formula, space group, case, functional, remark, result, experimental value
ZrTi2WC4, "C2/m, No. 12", -, r2SCAN+D3(BJ)+SOC, -, density of states within about 0.2 eV of the Fermi energy 0.291 states/eV per atom, -
Li4IrO4, "I4/m, No. 87", -, PBEsol, not the ground state, E_f -1.54 eV per atom, -
UCo2, "Fd-3m, No. 227", -, SevenNet-l3i5 (machine-learned potential), -, volume per atom 13.8 Å^3/atom, volume = 14.16 Å³/atom (diffraction)
Ni12AlBi3, "P4/mmm, No. 123", -, r2SCAN, -, E_f 0.07 eV per atom, -
LaYSi2O7, "C2, No. 5", C2 order with 100% unlike pairs, MN12-SX, -, theoretical energy gap 6.05 eV, -
TiRhCoTl, "F-43m, No. 216", -, PBEsol, without LO-TO splitting, maximum zone-center phonon frequency (no LO-TO splitting) 199 cm^-1, -
KNi3F10, "I-42m, No. 121", -, r2SCAN, -, net spin moment 0.00 μ_B/atom, -
RbHgTlCl6, "P312, No. 149", -, HSE06, -, mass per unit volume 3.894 g cm⁻³; mean distance to the closest neighbouring atom 2.694 Å; length of lattice vector a 6.893 Å; cell parameter along the c axis 7.286 Å; mean bond length between the Rb site and its 6 nearest neighbours 3.345 Å, -
iridium trioxide (IrO3), "R-3c, No. 167", -2% biaxial strain in the (11-20) plane, r2SCAN, -, density of states within about 0.2 eV of the Fermi energy 0.423 states/eV per atom; E_strained − E_unstrained 9.235 meV per atom; average in-plane stress (tensile positive) -6.746 GPa, -
Nb2Ni, "Fmmm, No. 69", -, PET-OMat-S (machine-learned potential), -, isotropic shear modulus μ (Hill approximation) 52.16 GPa; E_VRH 142.4 GPa; Hill-averaged Poisson ratio 0.365; aggregate compressional wave velocity V_P 5.348 km/s; transverse wave speed c_T in a polycrystalline solid 2.462 km/s; Debye temperature from elastic wave velocities 329.6 K, -
LiNbIrAl, "P42/mmc, No. 131", -, RPA@r2SCAN, -, energy difference ΔE with respect to the F-43m ordered configuration 152.3 meV per atom, -
WIrCu, "I4mm, No. 107", -, AM05, -, density of states within about 0.2 eV of the Fermi energy 0.672 states/eV per atom; Fermi-surface average of v_F 2.840 10⁵ m/s, -
MnCo2Pb, "Fm-3m, No. 225", on the lattice of MnCo2Sn, r2SCAN, -, theoretical energy gap 0.00 eV, -
RaTiF6, "R-3m, No. 166", -, HSE06+BSE, -, binding energy of the lowest zero-momentum exciton 3.321 eV; E_opt (first bright exciton) 4.115 eV; refractive index at 589 nm including excitonic effects 1.630, -
Os2PO5, "I41/amd, No. 141", -2% uniaxial strain along [001], r2SCAN, -, length of lattice vector a 5.455 Å; cell parameter along the c axis 12.51 Å; mass per unit volume 8.764 g cm⁻³; mean distance to the closest neighbouring atom 1.735 Å; minimum distance from P to its nearest neighbors 1.531 Å; longest center-to-vertex distance in the P coordination polyhedron 1.531 Å, -
TiMoN, I41md, -1% uniaxial strain along [110], r2SCAN, -, average lateral strain 0.374 %, -